First-principles data

CAM-B3LYP gives the barium magnesium bismuth fluoride BaMgBiF (P4/nmm) a theoretical widest gap near the Fermi level of 4.406 eV and a theoretical gap between filled and empty levels of 4.406 eV. When BaMgBiF (P4/nmm) is measured, the band gap is 0.9 eV (LaOAgS-type (1111) tetragonal, powder, diffuse reflectance).